First-principles data

When the (11-20) surface of PbSnO2 (space group R3m) (5.7 Å film) is calculated with HSE06@PBE, the ionization energy is 4.86 eV.

When a two-dimensional structure of ordered W0.5Mo0.5Se2 (space group Cm, no. 8) (layer count 1) is calculated with optB88-vdW, the ionization energy is 5.46 eV.

When ScInO3(0001) (space group R-3, no. 148) (film 19.1 angstroms in thickness) is calculated with DFT-LDA, the ionization energy is 6.47 eV.

When indium antimonide-I(110) (film 4.7 angstroms in thickness) is calculated with PBE+D3(BJ), the ionization energy is 4.80 eV. When the (110) surface of InSb (F-43m) is measured, the ionisation energy is 4.84 eV (single crystal, (110) face, 1x1 surface).

When wurtzite cadmium sulfide(11-20) (space group P6_3mc, no. 186) (film 4.1 angstroms in thickness) is calculated with LAK, the ionization energy is 6.50 eV. Measurements on CdS (P63mc) find an ionisation energy of 7.26 eV (photoemission).

We ran PW91 on ordered SnS0.5Te0.5(11-20) (space group R-3m, no. 166) (film 4.3 angstroms in thickness) and found that its ionization energy is 4.80 eV.

When β-germanium nitride(0001) (space group P6_3/m, no. 176) (film 4.7 angstroms in thickness) is calculated with GGA-PBEsol, the ionization energy is 6.06 eV.

When a sheet of Mo3S4SeTe (space group Cm) (3 layers) is calculated with optB86b-vdW (remark: doubtful), the ionization energy is 4.46 eV.